Simulation summary

Measurements on C27H22N2O (P-1) at ambient pressure find a volume of 9.21 Å³/atom (110 K, diffraction). Within rVV10, C27H22N2O [P-1] (at 3 GPa) is found to have a volume of 7.8 Å³ per atom.
Within HSE06, rhombohedral Pd3Cu2AgIn2 [R3m, #160] is found to have an energy of formation of -0.42 eV per atom.
triclinic ordered Ta0.25Nb0.75P2 [P1, #1] (ε_biax = +3.6% in the (001) plane, all other strains zero) was studied in PET-OMAD-S+D3(BJ) (machine-learned potential), where its energy relative to the unstrained cell equals 42.36 meV/atom and its mean in-plane stress, positive in tension equals 11.63 GPa.
Within PBEsol, tetragonal iron(III) antimonate [I4_1md, #109] ((001) biaxial strain, ε = +2.4%) (remark: doubtful: the gap is so narrow that the bands may be crossed or inverted) is found to have a theoretical band gap of 0.13 eV.
Within r2SCAN+rVV10, triclinic CuFeBr2I2 [P1, #1] ((010) biaxial strain, ε = +1%) (remark: doubtful: it relaxed to a cell whose proportions differ from the given one's by over 8%) is found to have a mean electron mass of 4.83 electron masses.
ZrNb2C2 [Immm] was studied in rev-vdW-DF2 (remark: doubtful: it includes the strain energy of another functional's geometry), where its energy of formation equals -0.73 eV per atom.
Within MVS, tetragonal Ba2LuWO6 [P4/mmm, #123] (under uniaxial strain of -2% in the [100] direction) is found to have a theoretical band gap of 0.00 eV.
orthorhombic V3GaC [Cmcm, #63] was studied in rSCAN, where its density of states within about 0.2 eV of the Fermi level equals 0.574 states/eV per atom.
Within PBEsol, Pd6AuCu2Sn3 [Pmmm] is found to have a bulk modulus of 167 GPa.
bcc copper was studied in AM05, where its density of states within about 0.2 eV of the Fermi level equals 0.308 states/eV per atom, its mean Fermi velocity equals 10.76 10⁵ m/s, its elastic constant C11 equals 165.7 GPa, its elastic constant C12 equals 174.7 GPa and its elastic constant C44 equals 124.3 GPa.
Measurements on CoO (Fm-3m) find a volume of 9.65 Å³/atom (diffraction). rock salt cobalt monoxide [Fm-3m, #225] was studied in PBEsol (remark: not the ground state), where its volume equals 9.0 Å³ per atom.
Within r2SCAN+D3(BJ), rhombohedral Sr3Bi2Se6 [R-3m, #166] (under uniaxial strain of +1.2% in the [1-100] direction) is found to have a theoretical band gap of 0.93 eV.
Within r2SCAN+rVV10, cubic MnCuCoAl [F-43m, #216] is found to have a net moment of 1.29 μB per atom.
Within LDA, tetragonal LiSr2AgO4 [P4/mmm, #123] is found to have a mean electron mass of 1.11 electron masses.
monoclinic InSb3S2Te4 [Pm, #6] was studied in HSE06+D3, where its theoretical smallest direct gap equals 1.079 eV.
Within r²SCAN, rhombohedral CuScSeTe [R3m, #160] (lattice parameters set to CuGaSeTe values) is found to have a mean distance to the nearest neighbour of 2.489 Å and a mean distance from the Sc site to its 4 nearest neighbours of 2.599 Å.
Within rev-vdW-DF2, monoclinic VPtSe3Te [Cm, #8] is found to have a density of states within about 0.2 eV of the Fermi level of 0.490 states/eV per atom, a spin polarisation near the Fermi level of 51.44 % and a largest spin moment on one atom of 0.975 μB.
tetragonal ScCu2Zn [P4/mmm, #123] was studied in r²SCAN, where its lowest optical phonon at the zone centre (negative if imaginary) equals 137.6 cm⁻¹.
Within MACE-MPA-0 (machine-learned potential), orthorhombic Mg2Hg3Se4Te [Imm2, #44] is found to have a bulk modulus of 38 GPa.
Within r2SCAN+rVV10, monoclinic Ti2ReS3Se3 [Cm, #8] (lattice parameters set to Hf2ReS3Se3 values) is found to have a density of states within about 0.2 eV of the Fermi level of 0.242 states/eV per atom.
orthorhombic MgGe2ZnO4 [Pmm2, #25] was studied in MGGAC, where its mean electron mass equals 0.66 electron masses.
TiSi [Cmmm] (+0.5% uniaxial strain along [001]) was studied in PBEsol, where its lowest optical phonon at the zone centre (negative if imaginary) equals 149.8 cm⁻¹.
PtAgF6 [R-3] (+2% uniaxial strain along [1-100]) was studied in r²SCAN, where its lattice constant c equals 14.60 Å, its density equals 6.337 g/cm³, its mean distance to the nearest neighbour equals 1.975 Å, its shortest distance from F to its first shell of neighbours equals 1.934 Å, its longest distance from F to its first shell of neighbours equals 1.936 Å and its mean transverse strain equals -0.743 %.
orthorhombic Nb8Pt [Fmmm, #69] was studied in r²SCAN, where its density of states within about 0.2 eV of the Fermi level equals 0.768 states/eV per atom, its shear modulus (Hill average) equals 65.89 GPa, its Young's modulus (Hill average) equals 177.4 GPa, its Poisson's ratio (Hill average) equals 0.347, its longitudinal speed of sound in a polycrystal equals 5.338 km/s and its transverse speed of sound in a polycrystal equals 2.586 km/s.
In the lab, Ni2P (P-62m) shows a band gap of 0 eV (metallic, no gap). Within SCAN+rVV10, tetragonal dinickel phosphide [I4/mcm, #140] is found to have a theoretical band gap of 0.00 eV.
Within PBEsol, orthorhombic Ni5Al6 [Immm, #71] is found to have an energy of formation of -0.64 eV per atom.
cubic MgMnCoPt [F-43m, #216] was studied in HSE12, where its density of states within about 0.4 eV of the Fermi level equals 0.389 states/eV per atom, its spin polarisation near the Fermi level equals -47.03 % and its largest spin moment on one atom equals 4.161 μB.
cubic Cs2TlAlCl6 [Fm-3m, #225] was studied in HSE06, where its theoretical smallest direct gap equals 5.246 eV, its shear modulus (Hill average) equals 7.67 GPa, its Young's modulus (Hill average) equals 20.38 GPa, its elastic constant C11 equals 40.63 GPa, its elastic constant C12 equals 9.40 GPa and its elastic constant C44 equals 4.56 GPa.
Within SevenNet-l3i5 (machine-learned potential), orthorhombic CrRuP [Pnma, #62] ((001) biaxial strain, ε = +1.6%) is found to have a volume of 13.3 Å³ per atom.
trigonal Nb2Ta4Mo3 [P-3m1, #164] (lattice parameters set to Nb2W4Mo3 values) was studied in PBEsol, where its theoretical band gap equals 0.00 eV.
Within WC, NiCu [P3m1] (at 2 GPa) is found to have a net moment of 0.20 μB per atom.
Within r²SCAN, tetragonal BaSrZn2Cl8 [I-4, #82] is found to have an onset of strong absorption (10 per μm) of 5.770 eV, a reflectance at 589 nm of 8.290 %, a refractive index at 589 nm of 1.809, an extinction coefficient at 589 nm of 0.000, a refractive index at 193 nm of 2.338 and an extinction coefficient at 193 nm of 0.432.